Calculated properties

## Si (space group C2/m)
PBEsol on HSE06 bands with spin–orbit coupling results
directionally averaged electron mobility at 300 K: 1504 cm2/V·s
average electron mobility in the strained plane at 300 K: 1927 cm2/V·s
mobility of electrons along the normal to the strained plane at T = 300 K: 657.9 cm2/V·s
hole mobility μ<sub>h</sub> at 300 K (averaged over directions): 2630 cm2/V·s
mean in-plane hole mobility at 300 K (plane of strain): 2166 cm2/V·s
component of the hole mobility tensor normal to the strained plane at 300 K: 3557 cm2/V·s
measured: Si (Fd-3m): hole mobility = 500 cm²/(V s) (295 K, drift mobility); Si (cubic, Fd-3m): electron mobility = 1500 cm²/(V s) (298 K)

## NaCdP (space group P4/nmm)
PBEsol on HSE06 bands with spin–orbit coupling results
directionally averaged electron mobility at 300 K: 811.0 cm2/V·s
electron mobility perpendicular to the c axis at 300 K: 859.9 cm2/V·s
electron mobility along the c axis at 300 K: 713.2 cm2/V·s
hole mobility μ<sub>h</sub> at 300 K (averaged over directions): 46.61 cm2/V·s
hole mobility in the ab plane at 300 K: 59.64 cm2/V·s
hole drift mobility μ<sub>p</sub> (∥ c, T = 300 K): 20.54 cm2/V·s

## wurtzite BeS, +0.75% (11-20) biaxial strain
PBEsol on HSE06 bands with spin–orbit coupling results
remark: doubtful
directionally averaged electron mobility at 300 K: 495.2 cm2/V·s
average electron mobility in the strained plane at 300 K: 533.6 cm2/V·s
mobility of electrons along the normal to the strained plane at T = 300 K: 418.5 cm2/V·s

## YScN<sub>2</sub> (space group Pmmn)
PBEsol on HSE06 bands with spin–orbit coupling results
directionally averaged electron mobility at 300 K: 538.5 cm2/V·s
average electron mobility in the strained plane at 300 K: 532.7 cm2/V·s
mobility of electrons along the normal to the strained plane at T = 300 K: 550.1 cm2/V·s
hole mobility μ<sub>h</sub> at 300 K (averaged over directions): 215.8 cm2/V·s
mean in-plane hole mobility at 300 K (plane of strain): 217.9 cm2/V·s
component of the hole mobility tensor normal to the strained plane at 300 K: 211.5 cm2/V·s

## GaSiP (space group R3m)
PBEsol on HSE06 bands with spin–orbit coupling results
directionally averaged electron mobility at 300 K: 158.5 cm2/V·s
electron mobility perpendicular to the c axis at 300 K: 211.8 cm2/V·s
electron mobility along the c axis at 300 K: 51.93 cm2/V·s
hole mobility μ<sub>h</sub> at 300 K (averaged over directions): 389.1 cm2/V·s
hole mobility in the ab plane at 300 K: 455.6 cm2/V·s
hole drift mobility μ<sub>p</sub> (∥ c, T = 300 K): 255.9 cm2/V·s

## ZnSiN<sub>2</sub> (space group P3m1), under 12 GPa
PBEsol on HSE06 bands with spin–orbit coupling results
directionally averaged electron mobility at 300 K: 386.3 cm2/V·s
electron mobility perpendicular to the c axis at 300 K: 407.5 cm2/V·s
electron mobility along the c axis at 300 K: 343.9 cm2/V·s
hole mobility μ<sub>h</sub> at 300 K (averaged over directions): 34.26 cm2/V·s
hole mobility in the ab plane at 300 K: 44.15 cm2/V·s
hole drift mobility μ<sub>p</sub> (∥ c, T = 300 K): 14.46 cm2/V·s

## BaZnAsH (space group P3m1)
PBEsol on HSE06 bands with spin–orbit coupling results
directionally averaged electron mobility at 300 K: 329.4 cm2/V·s
electron mobility perpendicular to the c axis at 300 K: 458.8 cm2/V·s
electron mobility along the c axis at 300 K: 70.53 cm2/V·s
hole mobility μ<sub>h</sub> at 300 K (averaged over directions): 96.29 cm2/V·s
hole mobility in the ab plane at 300 K: 127.8 cm2/V·s
hole drift mobility μ<sub>p</sub> (∥ c, T = 300 K): 33.32 cm2/V·s

## chalcopyrite ZnSnP<sub>2</sub> (space group I-42d)
PBEsol on HSE06 bands with spin–orbit coupling results
directionally averaged electron mobility at 300 K: 3967 cm2/V·s
electron mobility perpendicular to the c axis at 300 K: 4075 cm2/V·s
electron mobility along the c axis at 300 K: 3751 cm2/V·s
hole mobility μ<sub>h</sub> at 300 K (averaged over directions): 248.2 cm2/V·s
hole mobility in the ab plane at 300 K: 252.1 cm2/V·s
hole drift mobility μ<sub>p</sub> (∥ c, T = 300 K): 240.5 cm2/V·s
measured: hole mobility = 55 cm²/(V s) (295 K), hole mobility = 55 cm²/(V s) (chalcopyrite)